DFT results

RPBE run on MoNbN2 [#123] finished: average volume per atom = 10.7 A^3/atom
PBE run on Mg2Cd2Se3Te [#156] finished: average volume per atom = 30.1 A^3/atom
PBE+D3(BJ) run on klockmannite CuSe [P63/mmc], started as P63/mmc finished: average volume per atom = 19.7 A^3/atom [lab value: volume = 19.31 Å³/atom (diffraction)]
PBE run on Li4AgInSn2 [#166] finished: average volume per atom = 18.6 A^3/atom